Calculated properties

PBEsol run on Na3NbSe4 in I-43m finished: mean atomic volume = 25 Å^3/atom
PBEsol run on VCoNi₂Si₅ in No. 44 finished: mean atomic volume = 13 Å^3/atom
OFR2 run on NbIr₃ in No. 166 finished: mean atomic volume = 15 Å^3/atom [experiment: NbIr3 (Pm-3m): volume 14.72 Å³/atom (diffraction)]
PET-OMAD-S (machine-learned potential) run on ZrTi6SnSi3 in R3m finished: mean atomic volume = 16 Å^3/atom
SevenNet-l3i5 (machine-learned potential) run on Sc₂Ni₂Zn in No. 71 finished: mean atomic volume = 16 Å^3/atom
MACE-MPA-0 (machine-learned potential) run on Sr₄CuAg₃Zn₂ in No. 8 finished: mean atomic volume = 27 Å^3/atom
PET-OMat-S (machine-learned potential) run on CrMo₂Au₁₂ in No. 87 finished: mean atomic volume = 17 Å^3/atom
PBEsol run on BaGe₇P₁₂ in No. 148 finished: mean atomic volume = 21 Å^3/atom
r2SCAN run on TiPdGe in P63mc finished: mean atomic volume = 16 Å^3/atom [experiment: TiPdGe (P-62m): volume 15.52 Å³/atom (293 K, diffraction)]
r2SCAN run on SrZnGa₂Sn in No. 44 finished: mean atomic volume = 23 Å^3/atom
MACE-MPA-0 (machine-learned potential) run on ScAlTa₂O₈ in No. 65 finished: mean atomic volume = 11 Å^3/atom
HSE06 run on ScPtZn in No. 189 finished: mean atomic volume = 17 Å^3/atom
PET-OMAD-S (machine-learned potential) run on La₄Y₂Sb₃P in No. 38 finished: mean atomic volume = 29 Å^3/atom
PET-MAD-S 1.6 (machine-learned potential) run on V2Rh2In in I4/mmm finished: mean atomic volume = 15 Å^3/atom
WC run on BaSr₂Mg₃O₆ in No. 5 finished: mean atomic volume = 16 Å^3/atom
MACE-MPA-0 (machine-learned potential) run on Nb₂PdAl₃ in No. 194 finished: mean atomic volume = 16 Å^3/atom
PBEsol run on Sr₂InSn in No. 11 finished: mean atomic volume = 34 Å^3/atom
MACE-MPA-0 (machine-learned potential) run on InGa₂B₂Sb₅ in No. 160 finished: mean atomic volume = 26 Å^3/atom
r²SCAN+D3(BJ) run on Sc₅SiS₅ in No. 12 finished: mean atomic volume = 19 Å^3/atom
r2SCAN run on Ge₉C in No. 8 finished: mean atomic volume = 20 Å^3/atom
r2SCAN run on PbCl₃ in No. 225 finished: mean atomic volume = 39 Å^3/atom
PBEsol run on Ga5AlP4As2 in Cm finished: mean atomic volume = 21 Å^3/atom
MS2 run on Be₈Se₅O₃ in No. 8 finished: mean atomic volume = 13 Å^3/atom
HSE06 run on alpha-cristobalite SiO2 in P41212 finished: mean atomic volume = 15 Å^3/atom [experiment: volume 14.27 Å³/atom (diffraction)]
BEEF-vdW run on BeAg2SnTe3S in P1 finished: mean atomic volume = 29 Å^3/atom
r²SCAN+rVV10 run on PdCuIn4 in P4/mmm finished: mean atomic volume = 21 Å^3/atom
HSE06 run on HgZn2SSe2 in Imm2 finished: mean atomic volume = 24 Å^3/atom
SevenNet-l3i5 (machine-learned potential) run on K₂NaNbO₄ in No. 82 finished: mean atomic volume = 20 Å^3/atom
PBEsol run on ordered Ti₅Al₀.₅Ga₀.₅ in No. 12 (remark: doubtful: it relaxed to a cell whose proportions differ from the given one's by over 8%) finished: mean atomic volume = 16 Å^3/atom
r2SCAN run on Cs₃Rb₂CuBiSb in No. 160 finished: mean atomic volume = 43 Å^3/atom
PBEsol run on Pt₃Sn₄ in No. 12 finished: mean atomic volume = 21 Å^3/atom
PBEsol run on Sc4CP2 in Pbam finished: mean atomic volume = 17 Å^3/atom